Relaxed structures from a DFT study of interstitial Au in As2Te3 (C2/m)

They can include metastable forms and reference structures, such as a clean host or a free molecule. Learned potentials proposed many of the starting structures, and made any amorphous part.

A periodic cell (As40AuTe60, charge -1), relaxed in r2SCAN+rVV10:
101
Lattice="-14.6132 0 -0.0479 -6.4507 10.0542 -9.9761 -6.4507 -10.0542 -9.9761" pbc="T T T"
Te -14.806 -0.031 -19.652
As -17.327 -0.001 -18.546
Te -12.827 2.088 -17.567
Te -12.731 -2.253 -17.181
Te -19.938 0.018 -17.077
Te -16.396 -1.987 -16.593
Te -23.813 0.142 -16.648
Te -16.397 2.019 -16.59
As -11.772 3.85 -15.847
As -11.662 -4.145 -15.653
As -18.842 -1.982 -15.568
As -18.849 2.031 -15.573
As -11.404 1.089 -15.487
Au -12.482 -0.999 -14.759
As -15.081 -4.048 -14.374
As -22.362 -1.995 -14.382
As -15.15 0.053 -14.396
As -15.083 4.061 -14.376
As -22.319 2.013 -14.239
Te -17.532 -4.019 -13.385
Te -10.209 -6.024 -13.335
Te -10.156 -1.957 -13.276
Te -17.61 0.045 -13.321
Te -17.521 4.048 -13.344
Te -10.205 5.932 -13.299
Te -10.085 2.012 -13.06
Te -13.995 -6.061 -12.888
Te -21.289 -4.01 -12.887
Te -14.008 2.035 -12.894
Te -14.044 -2.03 -12.826
Te -21.258 -0.035 -12.801
Te -21.24 4.044 -12.775
Te -13.98 6.035 -12.843
As -9.309 -8.056 -11.392
As -16.615 -6.03 -11.449
As -9.303 -4.012 -11.394
As -16.732 -1.99 -11.395
As -16.608 2.035 -11.425
As -16.606 6.071 -11.352
As -9.35 7.983 -11.41
As -9.246 -0.005 -11.314
As -9.215 4.044 -11.246
Te -19.158 -5.99 -10.442
Te -11.845 -8.05 -10.318
Te -11.84 -4.02 -10.333
Te -19.184 -1.987 -10.324
Te -11.812 0.004 -10.308
Te -19.124 2.008 -10.303
Te -11.801 4.012 -10.276
Te -19.142 6.02 -10.317
Te -11.859 8.03 -10.296
Te -15.67 -8.03 -9.706
Te -8.351 -6.011 -9.68
Te -15.684 -4.028 -9.688
Te -15.641 -0.005 -9.687
Te -15.628 4.031 -9.656
Te -8.302 -2.084 -9.597
Te -8.314 6.067 -9.6
Te -15.668 8.067 -9.615
Te -8.28 2 -9.536
As -18.223 -8.025 -8.73
As -10.882 -6.012 -8.6
As -18.227 -4.055 -8.586
As -10.846 -2.019 -8.58
As -18.14 0.005 -8.565
As -18.165 4.028 -8.611
As -10.85 1.999 -8.543
As -10.871 6.04 -8.54
As -18.31 8.097 -8.46
Te -6.239 -3.906 -7.183
Te -13.499 -2.015 -7.153
Te -13.504 -6.03 -7.131
Te -6.157 -0.037 -7.073
Te -13.47 2.004 -7.122
Te -6.178 3.873 -7.131
Te -13.471 6.047 -7.103
Te -17.407 -6.072 -6.714
Te -9.984 -4.03 -6.624
Te -17.261 -2.071 -6.639
Te -9.968 -0.032 -6.618
Te -17.232 1.985 -6.639
Te -9.956 4.022 -6.611
Te -17.317 6.06 -6.627
As -12.437 -4.022 -5.627
As -5.112 -2.059 -5.593
As -12.421 -0.015 -5.617
As -5.078 1.953 -5.581
As -12.393 4.016 -5.577
As -15.922 -4.061 -4.372
As -8.618 -2.026 -4.368
As -15.955 -0.03 -4.431
As -8.631 1.975 -4.405
As -15.934 4.021 -4.415
Te -11.071 -2.033 -3.354
Te -11.085 1.989 -3.411
Te -3.772 -0.036 -3.346
Te -14.867 -2.051 -2.907
Te -7.538 -0.014 -2.881
Te -14.859 1.992 -2.921
As -10.171 -0.058 -1.398
Te -12.728 -0.042 -0.401

A periodic cell (As40AuTe60, charge +3), relaxed in r2SCAN+rVV10:
101
Lattice="-14.6132 0 -0.0479 -6.4507 10.0542 -9.9761 -6.4507 -10.0542 -9.9761" pbc="T T T"
Te -14.782 0.01 -19.644
As -17.318 0.039 -18.533
Te -12.723 -2.096 -17.299
Te -12.774 2.024 -17.276
Te -19.91 -0.009 -17.065
Te -16.375 -2.017 -16.552
Te -23.863 0.091 -16.615
Te -16.368 1.999 -16.614
As -11.818 4.047 -15.796
As -11.683 -3.991 -15.678
As -11.741 0.062 -15.683
As -18.827 2.024 -15.61
As -18.803 -1.959 -15.5
As -15.107 -0.092 -14.474
As -21.789 2.026 -14.452
As -15.072 -4.083 -14.398
As -22.448 -1.945 -14.39
As -15.06 4.128 -14.444
Au -9.146 3.498 -13.776
Te -17.506 -4.045 -13.357
Te -10.141 6.08 -13.426
Te -10.274 -6.041 -13.346
Te -10.293 -2.005 -13.348
Te -17.498 -0.021 -13.348
Te -11.235 1.788 -13.349
Te -17.469 4.03 -13.35
Te -13.998 -6.077 -12.862
Te -21.383 -3.979 -12.934
Te -13.994 -2.06 -12.915
Te -21.015 4.09 -12.851
Te -13.919 6.035 -12.86
Te -21.351 0.017 -12.799
Te -14.052 2.03 -12.83
As -16.61 -6.065 -11.452
As -9.345 -8.032 -11.427
As -9.374 -4.027 -11.446
As -16.547 -2.013 -11.444
As -9.496 -0.071 -11.361
As -16.576 6.049 -11.363
As -16.636 2.026 -11.25
As -9.268 8.051 -11.295
As -9.341 3.964 -11.024
Te -19.168 -6.037 -10.451
Te -19.123 -1.989 -10.405
Te -11.859 -8.056 -10.277
Te -11.893 -4.058 -10.303
Te -19.148 2.025 -10.348
Te -19.107 6.049 -10.345
Te -11.82 8.031 -10.268
Te -11.958 -0.076 -10.209
Te -11.883 4.018 -10.213
Te -8.417 -1.953 -9.755
Te -8.35 -6.01 -9.728
Te -15.653 -4.065 -9.702
Te -15.677 -8.051 -9.647
Te -15.633 -0.03 -9.641
Te -15.636 4.032 -9.604
Te -8.304 5.976 -9.587
Te -15.634 8.038 -9.63
Te -8.379 1.928 -9.548
As -18.235 -8.062 -8.689
As -18.217 -4.01 -8.739
As -10.866 -6.026 -8.587
As -10.971 -2.048 -8.558
As -18.177 -0.065 -8.568
As -18.196 4.074 -8.563
As -18.212 8.108 -8.581
As -10.96 6.041 -8.485
As -10.947 1.929 -8.414
Te -6.272 -3.961 -7.309
Te -13.46 -6.03 -7.122
Te -13.463 -2.059 -7.093
Te -6.179 -0.031 -7.139
Te -6.19 3.966 -7.148
Te -13.427 6.043 -7.064
Te -13.487 1.981 -7.035
Te -17.433 -6.035 -6.663
Te -17.314 -2.051 -6.743
Te -17.349 6.059 -6.661
Te -9.917 -4.052 -6.621
Te -9.995 -0.048 -6.632
Te -17.301 1.982 -6.644
Te -9.983 3.975 -6.594
As -5.138 -2.082 -5.675
As -12.352 -4.076 -5.583
As -5.122 1.977 -5.588
As -12.411 -0.049 -5.548
As -12.382 4.011 -5.506
As -16.012 4.046 -4.468
As -15.947 0.028 -4.415
As -8.611 1.97 -4.37
As -15.742 -3.886 -4.344
As -8.542 -2.017 -4.33
Te -11.061 1.967 -3.373
Te -11.007 -2.023 -3.348
Te -3.764 -0.06 -3.343
Te -14.906 2.052 -2.935
Te -14.791 -1.911 -2.842
Te -7.516 -0.011 -2.823
As -10.118 -0.043 -1.405
Te -12.696 -0.017 -0.41

A periodic cell (As20AuTe30, charge +3), relaxed in r2SCAN+rVV10 with forces of up to 0.12 eV/Å left:
51
Lattice="-0.8559 0 9.9521 7.3066 -10.0542 0.0239 7.3066 10.0542 0.0239" pbc="T T T"
Te 12.611 -0.042 0.349
Te 5.417 2.114 0.332
Te 5.33 6.089 0.289
Te 5.431 -6.14 0.36
Te 5.544 -2.014 0.456
As 10.073 -3.996 1.182
As 10.022 -0.006 1.181
As 2.854 1.98 1.26
As 10.18 4.074 1.297
As 3.119 -2.032 1.594
Te 7.436 -4.102 2.847
Te 7.415 0.067 2.824
Te 7.589 -8.063 2.932
Te 7.564 4.036 2.882
Te 7.631 8.042 2.969
Te 10.798 -2.004 3.143
Te 3.823 -4.085 3.447
Te 11.125 2.047 3.442
Te 3.861 4.016 3.411
Te 3.861 0.034 3.47
As 8.413 -2.018 4.238
As 8.612 -5.955 4.348
As 8.56 1.945 4.316
As 1.387 0.037 4.379
As 8.653 5.974 4.382
Au 5.536 8.045 4.905
As 12.118 0.456 5.378
As 4.801 5.587 5.362
As 5.299 -5.936 5.745
As 5.224 1.894 5.727
As 5.247 -1.998 5.78
Te 9.841 -4.04 6.598
Te 9.866 0.03 6.61
Te 2.762 1.929 6.664
Te 10.125 4.103 6.68
Te 2.802 -2.027 6.76
Te 6.222 -8.108 7.073
Te 6.195 4.064 7.058
Te 6.267 -3.995 7.317
Te 6.241 -0.019 7.311
Te 6.417 8.15 7.42
As 11.236 -1.979 8.465
As 10.863 2.06 8.502
As 3.564 3.975 8.465
As 3.687 -4.012 8.622
As 3.667 -0.048 8.633
Te 8.32 -6.168 9.526
Te 8.377 -2.004 9.465
Te 8.315 2.149 9.513
Te 1.093 -0.073 9.738
Te 8.421 6.092 9.736

A periodic cell (As40AuTe60, charge +3), relaxed in r2SCAN+rVV10:
101
Lattice="-14.6132 0 -0.0479 -6.4507 10.0542 -9.9761 -6.4507 -10.0542 -9.9761" pbc="T T T"
Te -14.794 0.007 -19.643
As -17.378 -0.038 -18.668
Te -12.692 -2 -17.163
Te -19.977 0.015 -17.164
Te -12.657 2.037 -17.142
Te -16.47 -2.016 -16.685
Te -23.768 -0.033 -16.714
Te -16.442 1.977 -16.644
As -11.583 -3.972 -15.651
As -18.901 -1.988 -15.664
As -11.6 0.004 -15.666
As -18.887 2.004 -15.648
As -11.582 4.03 -15.602
As -15.095 3.966 -14.46
As -15.07 -4.033 -14.388
As -22.37 -2.027 -14.359
As -15.069 -0.034 -14.389
As -22.366 1.876 -14.384
Te -17.511 -4.018 -13.373
Te -17.508 -0.012 -13.375
Te -17.514 4.012 -13.406
Te -10.21 6.021 -13.379
Te -10.203 -5.994 -13.334
Te -10.209 -2.002 -13.321
Te -10.203 1.976 -13.323
Te -21.31 3.919 -12.968
Te -14.004 -6.046 -12.9
Te -13.993 -2.035 -12.854
Te -14.011 1.978 -12.902
Te -14.028 5.996 -12.939
Te -21.296 -3.991 -12.839
Te -21.289 -0.056 -12.845
As -16.588 -6.046 -11.458
As -16.562 -2.021 -11.451
As -16.6 1.999 -11.47
As -16.576 6.014 -11.5
As -9.072 8.052 -11.462
As -9.309 -8.026 -11.412
As -9.311 -4.033 -11.381
As -9.302 0 -11.38
As -9.313 4.009 -11.437
Te -11.857 -8.03 -10.373
Te -19.18 -6.08 -10.449
Te -19.16 -2.01 -10.407
Te -19.177 2.062 -10.441
Te -11.851 4.016 -10.386
Te -19.161 6.002 -10.428
Te -11.857 8.055 -10.408
Te -11.843 -4.016 -10.314
Te -11.841 0.002 -10.325
Te -15.639 -8.069 -9.736
Te -8.336 -6.048 -9.665
Te -15.668 -4.039 -9.703
Te -8.326 -2.014 -9.656
Te -15.664 0.016 -9.708
Te -8.334 2.047 -9.673
Te -15.637 4.034 -9.735
Te -8.348 6.046 -9.673
Te -15.639 8.04 -9.732
As -18.259 0.064 -8.752
As -18.221 -8.137 -8.744
As -18.263 -4.064 -8.749
As -18.194 4.124 -8.722
As -10.933 6.104 -8.696
As -18.177 8.055 -8.689
As -10.88 -6.052 -8.608
As -10.83 -1.99 -8.633
As -10.874 2.065 -8.62
Te -13.497 -6.028 -7.165
Te -6.201 4.052 -7.16
Te -13.536 6.067 -7.181
Te -6.211 -4.024 -7.117
Te -13.439 -1.989 -7.132
Te -6.205 0.052 -7.146
Te -13.488 2.042 -7.15
Te -17.395 -2.011 -6.898
Te -17.278 -6.092 -6.693
Te -9.945 -4.053 -6.679
Te -9.933 0.036 -6.684
Te -17.271 2.083 -6.711
Te -9.982 4.059 -6.688
Te -17.303 6.065 -6.737
As -5.136 2.059 -5.654
As -12.425 4.077 -5.681
As -12.362 -4.04 -5.645
As -5.131 -1.982 -5.646
As -12.345 0.056 -5.641
Au -15.358 -1.987 -5.048
As -16.118 -4.48 -4.729
As -16.126 0.461 -4.699
As -8.645 -2.045 -4.485
As -8.627 2.011 -4.477
As -15.906 4.13 -4.405
Te -11.08 -2.017 -3.432
Te -3.763 0.027 -3.377
Te -11.056 2.02 -3.438
Te -7.572 -0.029 -2.964
Te -14.854 2.095 -2.955
Te -14.633 -2.075 -2.536
As -10.114 -0.013 -1.526
Te -12.717 0.026 -0.467

A periodic cell (As20AuTe30, charge +3), relaxed in r2SCAN+rVV10 with forces of up to 0.11 eV/Å left:
51
Lattice="-0.8559 0 9.9521 7.3066 -10.0542 0.0239 7.3066 10.0542 0.0239" pbc="T T T"
Te 5.521 -6.079 0.33
Te 5.522 -1.961 0.33
Te 12.657 -0.064 0.416
Te 5.365 2.083 0.372
Te 5.346 6.051 0.549
As 10.013 -4.012 1.342
As 3.055 -2.035 1.419
As 10.103 0.026 1.397
As 2.811 1.978 1.355
As 10.344 4.024 1.432
Te 7.289 -4.034 2.518
Te 7.356 -8.115 2.695
Te 7.321 0.078 2.651
Te 7.654 4.099 2.8
Te 7.667 7.938 2.801
Au 5.523 6.059 3.338
Te 3.901 -4.037 3.395
Te 10.681 -1.96 3.411
Te 3.446 3.964 3.366
Te 3.651 0.104 3.488
Te 10.935 1.896 3.516
As 8.217 -5.995 4.11
As 8.148 -2.034 4.089
As 1.125 0.028 4.252
As 8.409 1.963 4.25
As 8.804 6.014 4.365
As 5.324 -6.044 5.739
As 5.293 -2 5.73
As 5.32 1.994 5.726
As 12.644 0.021 5.762
As 5.303 6.04 5.887
Te 10.055 -4.019 6.482
Te 2.827 -1.998 6.629
Te 10.145 -0.039 6.645
Te 2.823 2.056 6.625
Te 10.159 4.001 6.648
Te 6.331 -8.065 7.242
Te 6.324 -4.016 7.193
Te 6.308 0.021 7.228
Te 6.358 3.999 7.242
Te 6.366 8.077 7.263
As 3.666 -4.027 8.515
As 3.53 3.962 8.521
As 10.849 -1.931 8.553
As 3.651 0.033 8.561
As 10.956 1.978 8.594
Te 8.332 -6.062 9.563
Te 8.339 -1.988 9.558
Te 1.094 -0.116 9.6
Te 8.402 2.115 9.608
Te 8.494 6.027 9.734

A periodic cell (As40AuTe60, charge +3), relaxed in r2SCAN+rVV10:
101
Lattice="-14.6132 0 -0.0479 -6.4507 10.0542 -9.9761 -6.4507 -10.0542 -9.9761" pbc="T T T"
Te -14.811 -0.009 -19.606
As -17.353 0.005 -18.508
Te -12.671 -2.004 -17.08
Te -19.939 0.029 -17.055
Te -12.729 1.999 -17.131
Te -23.8 0.007 -16.661
Te -16.436 -2.036 -16.591
Te -16.39 1.953 -16.54
As -11.589 -4.001 -15.551
As -18.879 -2.012 -15.584
As -11.621 0.019 -15.584
As -11.761 4.048 -15.624
As -18.826 1.976 -15.5
As -22.429 -2.031 -14.39
As -22.412 1.991 -14.362
As -15.056 -4.049 -14.311
As -15.055 -0.022 -14.324
As -15.04 3.996 -14.327
Te -10.253 -6.038 -13.311
Te -17.503 -4.018 -13.322
Te -10.25 -2.013 -13.309
Te -17.507 -0.022 -13.301
Te -10.239 2.017 -13.294
Te -17.493 4.013 -13.328
Te -10.208 6.042 -13.335
Te -21.342 -4.043 -12.907
Te -21.339 -0.028 -12.88
Te -13.998 -6.058 -12.791
Te -14.007 -2.043 -12.781
Te -13.99 1.971 -12.793
Te -21.266 3.926 -12.781
Te -13.979 6.012 -12.812
As -9.335 -8.094 -11.37
As -16.615 -6.088 -11.407
As -9.304 -4.041 -11.373
As -16.624 -1.97 -11.395
As -9.337 0.018 -11.374
As -16.586 2.014 -11.357
As -16.611 6.026 -11.384
As -9.343 4.014 -11.346
As -9.343 8.027 -11.33
Te -19.185 -6.028 -10.387
Te -19.197 -2.016 -10.386
Te -19.184 2.032 -10.382
Te -19.173 6.034 -10.366
Te -11.856 -8.03 -10.252
Te -11.86 -0.019 -10.26
Te -11.871 4.017 -10.29
Te -11.87 8.054 -10.279
Te -11.825 -4.028 -10.236
Te -8.316 -6.045 -9.651
Te -8.324 -1.996 -9.663
Te -15.683 -8.039 -9.613
Te -15.662 -4.021 -9.608
Te -15.69 -0.001 -9.606
Te -8.363 2.019 -9.635
Te -15.671 4.029 -9.63
Te -8.354 6.029 -9.619
Te -15.664 8.038 -9.627
As -18.263 -8.07 -8.652
As -18.306 -4.006 -8.711
As -18.266 0.061 -8.658
As -10.809 -6.023 -8.559
As -10.817 -1.997 -8.563
As -18.239 4.045 -8.615
As -10.898 6.048 -8.552
As -18.233 8.051 -8.613
As -10.904 2.038 -8.548
Te -6.292 -4.006 -7.205
Te -6.293 0.047 -7.14
Te -13.491 2.034 -7.071
Te -6.226 4.048 -7.104
Te -13.504 6.056 -7.123
Te -13.426 -6.006 -7.047
Te -13.441 -2.002 -7.019
Au -15.484 -4.027 -6.765
Te -17.438 -1.93 -6.656
Te -17.345 2 -6.688
Te -17.329 6.032 -6.677
Te -17.443 -6.121 -6.645
Te -9.858 -4.027 -6.583
Te -9.945 0.043 -6.57
Te -9.982 4.034 -6.622
As -5.306 -2.001 -5.647
As -5.169 2.035 -5.608
As -12.421 4.07 -5.605
As -12.251 -3.999 -5.507
As -12.368 0.089 -5.525
As -8.601 -2.033 -4.36
As -15.962 -0.006 -4.386
As -8.605 1.98 -4.354
As -15.983 3.998 -4.417
As -15.82 -4.022 -4.162
Te -11.051 -1.997 -3.356
Te -3.786 -0.002 -3.315
Te -11.058 2.035 -3.33
Te -14.893 2.01 -2.896
Te -14.818 -1.924 -2.791
Te -7.542 -0.01 -2.824
As -10.136 -0.018 -1.374
Te -12.733 -0.014 -0.4

A periodic cell (As40AuTe60, charge +1), relaxed in r2SCAN+rVV10:
101
Lattice="-14.6132 0 -0.0479 -6.4507 10.0542 -9.9761 -6.4507 -10.0542 -9.9761" pbc="T T T"
Te -14.823 -0.083 -19.654
As -17.379 -0.034 -18.563
Te -12.633 -2.016 -17.078
Te -19.966 -0.027 -17.122
Te -12.63 1.962 -17.057
Te -16.411 -2.031 -16.642
Te -23.721 -0.006 -16.641
Te -16.513 1.981 -16.571
As -11.556 -4.053 -15.576
As -18.846 -2.017 -15.623
As -11.547 -0.011 -15.572
As -18.949 1.996 -15.562
As -11.561 4.014 -15.569
As -22.497 -1.878 -14.516
As -15.027 -4.044 -14.361
As -15.101 -0.035 -14.373
As -22.441 2.032 -14.4
As -15.149 3.991 -14.409
Te -10.265 -6.049 -13.367
Te -21.068 -4.015 -13.431
Te -17.476 -4.045 -13.367
Te -10.301 -1.947 -13.369
Te -17.548 -0.036 -13.363
Te -17.58 3.998 -13.361
Te -10.27 6.013 -13.352
Te -10.271 2.021 -13.342
Te -21.357 0.008 -12.927
Te -14.05 1.993 -12.888
Te -21.354 4.028 -12.889
Te -14.053 5.996 -12.9
Te -14.007 -6.071 -12.846
Te -14.008 -2.017 -12.832
As -9.556 -3.821 -11.514
As -16.57 -6.045 -11.413
As -16.627 -2.037 -11.415
As -16.65 1.967 -11.424
As -9.342 4.039 -11.409
As -16.631 5.993 -11.431
As -9.341 8.007 -11.404
As -9.307 -8.136 -11.344
As -9.337 0.079 -11.347
Au -7.221 -4.886 -11.048
Te -19.191 -2.046 -10.366
Te -19.194 1.99 -10.362
Te -11.864 -8.075 -10.301
Te -19.143 -6.048 -10.348
Te -11.932 -4.027 -10.272
Te -11.883 0.029 -10.296
Te -11.88 4.034 -10.314
Te -19.177 6.012 -10.343
Te -11.886 8.015 -10.318
Te -15.642 -8.076 -9.688
Te -15.659 -4.026 -9.667
Te -8.423 -1.964 -9.672
Te -15.684 -0.015 -9.685
Te -8.37 2.033 -9.666
Te -15.672 3.996 -9.707
Te -8.344 6.021 -9.689
Te -15.672 8.021 -9.711
Te -8.296 -6.421 -9.246
As -18.255 -0.043 -8.658
As -18.187 -8.038 -8.618
As -18.209 -4.031 -8.586
As -10.92 2.068 -8.574
As -18.207 4.01 -8.621
As -10.885 6.048 -8.589
As -18.227 8.032 -8.649
As -10.954 -6.048 -8.523
As -10.931 -1.939 -8.528
Te -13.47 6.029 -7.18
Te -13.538 -6.025 -7.092
Te -6.21 -4.029 -7.11
Te -13.511 -1.986 -7.087
Te -6.213 -0.009 -7.116
Te -13.491 2.03 -7.12
Te -6.191 4.012 -7.119
Te -17.297 -6.045 -6.682
Te -17.315 -2.023 -6.68
Te -17.299 1.96 -6.687
Te -9.952 4.019 -6.666
Te -17.29 6.011 -6.696
Te -10.006 -4.03 -6.636
Te -9.997 0.002 -6.642
As -12.428 -4.003 -5.577
As -5.136 -2.014 -5.606
As -12.415 0.03 -5.575
As -5.126 2.013 -5.607
As -12.387 4.036 -5.641
As -16.082 3.901 -4.63
As -15.984 -4.033 -4.431
As -8.686 -2.042 -4.423
As -15.964 -0.042 -4.427
As -8.645 1.986 -4.401
Te -11.118 -2.022 -3.384
Te -11.084 2.018 -3.382
Te -3.79 0.009 -3.336
Te -14.912 1.991 -2.99
Te -14.899 -2.042 -2.909
Te -7.588 -0.038 -2.907
As -10.179 -0.024 -1.45
Te -12.726 -0.005 -0.376

A periodic cell (As40AuTe60, charge +1), relaxed in r2SCAN+rVV10:
101
Lattice="-14.6132 0 -0.0479 -6.4507 10.0542 -9.9761 -6.4507 -10.0542 -9.9761" pbc="T T T"
Te -14.785 0.01 -19.586
As -17.343 0.038 -18.534
Te -12.778 -2.247 -17.334
Te -19.943 0.037 -17.106
Te -12.623 2.178 -17.06
Te -16.45 -2.005 -16.593
Te -23.648 0.056 -16.647
Te -16.43 2.024 -16.583
As -11.711 -4.173 -15.767
As -18.89 -1.978 -15.576
As -18.88 2.045 -15.583
As -11.538 4.215 -15.59
As -11.274 0.605 -15.367
Au -12.383 -1.54 -14.765
As -15.2 -4.055 -14.384
As -22.35 -2.002 -14.379
As -22.366 2.044 -14.385
As -15.083 4.035 -14.367
As -15.197 0.023 -14.348
Te -17.619 -4.032 -13.36
Te -17.528 4.057 -13.36
Te -10.186 -6.014 -13.263
Te -17.634 0.049 -13.336
Te -10.229 2.12 -13.337
Te -10.215 6.077 -13.302
Te -10.121 -2.075 -13.198
Te -14.052 -6.037 -12.895
Te -21.278 -4.025 -12.855
Te -21.319 0.034 -12.88
Te -14.019 2.006 -12.879
Te -21.314 4.034 -12.867
Te -14.002 6.044 -12.858
Te -14.147 -2.028 -12.806
As -9.295 -8.033 -11.367
As -16.625 -6.036 -11.434
As -16.804 -1.997 -11.399
As -16.63 2.031 -11.412
As -16.603 6.063 -11.413
As -9.313 8.105 -11.358
As -9.247 -4.091 -11.303
As -9.312 -0.035 -11.337
As -9.293 4.122 -11.284
Te -11.836 -8.025 -10.293
Te -19.156 -6.008 -10.321
Te -11.825 -4.033 -10.307
Te -19.246 -1.981 -10.296
Te -11.865 -0.001 -10.314
Te -19.158 2.031 -10.335
Te -11.866 4.049 -10.295
Te -19.147 6.049 -10.338
Te -11.859 8.082 -10.292
Te -15.651 -8.004 -9.704
Te -15.685 -3.979 -9.722
Te -15.687 -0.002 -9.706
Te -15.651 4.031 -9.687
Te -15.664 8.057 -9.666
Te -8.305 -6.05 -9.574
Te -8.351 -1.967 -9.617
Te -8.368 2.035 -9.63
Te -8.361 6.021 -9.603
As -18.176 -7.973 -8.626
As -18.183 -3.987 -8.594
As -10.924 -2.001 -8.56
As -18.184 0.06 -8.577
As -10.915 2.023 -8.581
As -18.173 4.04 -8.626
As -18.254 8.062 -8.569
As -10.879 -6.01 -8.545
As -10.945 6.077 -8.528
Te -6.236 3.848 -7.25
Te -13.504 -1.998 -7.152
Te -13.482 -6 -7.14
Te -6.194 -3.907 -7.126
Te -6.199 0.003 -7.104
Te -13.525 2.023 -7.132
Te -13.516 6.055 -7.117
Te -17.259 -5.957 -6.684
Te -17.265 -1.976 -6.652
Te -17.356 6.02 -6.656
Te -9.99 -3.989 -6.635
Te -10.01 0.009 -6.634
Te -17.295 2.011 -6.648
Te -10.013 4.025 -6.624
As -12.429 -3.995 -5.621
As -5.097 -1.955 -5.587
As -12.451 0.025 -5.63
As -5.148 2.003 -5.627
As -12.447 4.025 -5.6
As -15.941 -3.986 -4.39
As -8.638 -2.001 -4.379
As -15.919 0.009 -4.383
As -8.686 1.993 -4.403
As -15.919 4.022 -4.373
Te -11.077 -1.994 -3.353
Te -11.12 2.014 -3.377
Te -3.741 0.026 -3.294
Te -14.847 -1.999 -2.87
Te -7.571 0.012 -2.886
Te -14.841 2.019 -2.868
As -10.177 -0.021 -1.408
Te -12.725 0.024 -0.327

A periodic cell (As20AuTe30, charge +1), relaxed in r2SCAN+rVV10:
51
Lattice="-0.8559 0 9.9521 7.3066 -10.0542 0.0239 7.3066 10.0542 0.0239" pbc="T T T"
Te 5.485 -5.938 0.3
Te 5.356 -1.915 0.343
Te 12.767 0.053 0.443
Te 5.31 2.04 0.378
Te 5.341 5.979 0.437
As 2.817 -2.085 1.338
As 10.273 4.115 1.321
As 10.217 -0.08 1.371
As 2.805 1.925 1.396
As 10.042 -4.055 1.592
Te 7.383 -3.729 2.67
Te 7.43 7.946 2.65
Te 7.539 0.229 2.769
Te 7.539 3.999 2.762
Te 7.448 -8.163 2.891
Te 3.64 -3.919 3.329
Te 3.597 -0.021 3.303
Te 10.923 -1.96 3.447
Te 3.709 4.057 3.364
Te 11.158 2.019 3.469
As 8.407 -1.825 4.214
As 1.133 -0.19 4.192
As 8.467 6.031 4.218
As 8.593 2.115 4.306
As 8.788 -6.57 4.592
Au 6.922 -4.867 5.032
As 4.97 -6.544 5.387
As 5.151 2.117 5.693
As 5.339 -1.832 5.787
As 12.613 -0.187 5.805
As 5.293 6.033 5.781
Te 2.593 2.024 6.536
Te 2.824 -1.959 6.554
Te 10.046 4.052 6.63
Te 10.12 -3.918 6.668
Te 10.15 -0.021 6.697
Te 6.296 -8.149 7.086
Te 6.207 0.224 7.224
Te 6.22 3.998 7.233
Te 6.324 7.952 7.35
Te 6.37 -3.717 7.352
As 3.698 -4.063 8.403
As 3.541 -0.084 8.628
As 10.949 1.933 8.6
As 10.936 -2.083 8.658
As 3.482 4.116 8.682
Te 0.991 0.046 9.556
Te 8.445 2.038 9.621
Te 8.405 5.973 9.565
Te 8.27 -5.937 9.698
Te 8.398 -1.909 9.66

A periodic cell (As40AuTe60, charge +1), relaxed in r2SCAN+rVV10:
101
Lattice="-14.6132 0 -0.0479 -6.4507 10.0542 -9.9761 -6.4507 -10.0542 -9.9761" pbc="T T T"
Te -14.757 0.045 -19.614
As -17.321 -0.055 -18.642
Te -12.658 -2.059 -17.11
Te -19.935 0.056 -17.103
Te -12.624 1.904 -17.003
Te -16.421 -2.009 -16.628
Te -23.721 -0.019 -16.646
Te -16.377 1.97 -16.566
As -11.559 -4.022 -15.591
As -18.865 -1.982 -15.61
As -11.551 -0.138 -15.561
As -18.884 2.032 -15.576
As -11.359 3.583 -15.316
As -15.299 3.609 -14.641
As -15.104 -4.019 -14.361
As -22.408 -1.988 -14.393
As -15.111 -0.133 -14.388
As -22.39 2.024 -14.423
Te -17.558 -0.012 -13.357
Te -10.281 1.966 -13.383
Te -17.576 4.051 -13.376
Te -10.193 -5.992 -13.3
Te -17.556 -3.993 -13.344
Te -10.241 -2.013 -13.327
Te -10.175 6.127 -13.318
Te -14.04 1.915 -12.958
Te -21.309 -3.964 -12.856
Te -21.339 0.049 -12.899
Te -21.323 4.034 -12.903
Te -14.019 -5.988 -12.841
Te -14.008 -2.055 -12.84
Te -13.918 6.351 -12.623
As -16.619 6.059 -11.474
As -9.292 -8.018 -11.379
As -16.656 -5.973 -11.373
As -9.301 -4.026 -11.382
As -16.645 -2.007 -11.401
As -16.631 2.007 -11.431
As -9.325 4.104 -11.385
As -9.253 8.077 -11.441
As -9.343 -0.06 -11.315
Te -19.149 2.053 -10.362
Te -11.878 4.087 -10.351
Te -19.168 6.061 -10.364
Te -11.821 -8.004 -10.306
Te -19.181 -5.992 -10.293
Te -11.855 -4.023 -10.299
Te -19.159 -1.953 -10.328
Te -11.904 0.042 -10.333
Te -11.83 8.125 -10.343
Te -15.674 -7.994 -9.664
Te -15.664 -3.986 -9.659
Te -15.651 0.043 -9.697
Te -8.387 2.044 -9.661
Te -15.648 4.065 -9.728
Te -8.358 6.036 -9.674
Te -15.67 8.106 -9.685
Te -8.332 -5.965 -9.622
Te -8.379 -1.926 -9.629
As -18.192 -8.045 -8.596
As -10.879 -5.944 -8.573
As -18.166 0.062 -8.613
As -10.918 2.039 -8.592
As -18.171 4.076 -8.646
As -10.912 6.03 -8.587
As -18.188 8.048 -8.62
As -18.219 -3.994 -8.545
As -10.957 -1.973 -8.533
Te -6.3 -3.692 -7.339
Te -6.193 0.183 -7.164
Te -13.514 6.092 -7.167
Te -13.497 -6.01 -7.116
Te -13.524 -1.957 -7.128
Te -13.531 2.061 -7.134
Te -6.195 4.065 -7.13
Te -17.306 -1.932 -6.66
Te -10.015 0.059 -6.666
Te -10.015 4.061 -6.675
Te -17.269 6.06 -6.683
Te -17.251 -6.005 -6.642
Te -10.028 -3.925 -6.649
Te -17.253 2.079 -6.644
As -5.197 -1.851 -5.722
As -12.457 -3.974 -5.607
As -12.434 0.074 -5.603
As -5.106 2.104 -5.613
As -12.453 4.062 -5.635
Au -6.849 -4.785 -4.983
As -15.911 -3.982 -4.431
As -15.938 0.07 -4.444
As -8.655 2.103 -4.38
As -15.919 4.061 -4.409
As -8.552 -1.851 -4.267
Te -11.061 -1.931 -3.389
Te -11.124 2.078 -3.405
Te -3.745 0.057 -3.335
Te -14.847 -1.96 -2.917
Te -14.841 2.059 -2.912
Te -7.567 0.184 -2.826
As -10.207 0.061 -1.429
Te -12.724 0.041 -0.354
